Calculated properties

Ba<sub>6</sub>AgS<sub>5</sub> (C2/m) / r2SCAN+rVV10 / average volume per atom 33.3 Å³/atom
Zr<sub>2</sub>FeSi<sub>2</sub> (C2/m) / r2SCAN / ρ 6.00 g cm⁻³ / formation energy with respect to competing phases 12 meV atom⁻¹ / atomization energy per atom 5.88 eV atom⁻¹ / density of states at the Fermi level 0.45 per eV per atom
KFe4Si3O12 (P-1) / r2SCAN+U / average volume per atom 12.6 Å³/atom
Ag<sub>2</sub>Au<sub>3</sub>Sc<sub>5</sub>O<sub>10</sub> (Cmcm) / HSE06 / calculated bandgap 3.24 eV
As2S3 (Ia-3) / r2SCAN+rVV10 / average volume per atom 24.3 Å³/atom; vs experimental value: As2S3 (P21/c): volume 23.14 Å³/atom (diffraction)
Cr<sub>8</sub>O<sub>21</sub>(012) surface (P-1) / r2SCAN+U / adsorption energy of atomic hydrogen on a surface anion -1.06 eV
TlCaPb<sub>2</sub>SnV<sub>3</sub>O<sub>12</sub>(001) surface (P-1) / r2SCAN / IP 6.21 eV
sodium tetrachloromercurate(II) (Fd-3m) / r2SCAN+rVV10 / average volume per atom 25.2 Å³/atom
HfAl<sub>2</sub>(118) surface (I4<sub>1</sub>/amd) / r2SCAN / work function φ 4.26 eV
Zr<sub>5</sub>Ge<sub>4</sub> (Cmce) / r2SCAN / net magnetic moment μ 0.11 μB/atom
Ni2Ge (P63/mmc), (11-24) surface, no spin / r2SCAN / work function φ 4.80 eV
Zr<sub>4</sub>Pt<sub>13</sub>Au<sub>3</sub>(0001) surface (P-3m1) / PBEsol / work function φ 5.13 eV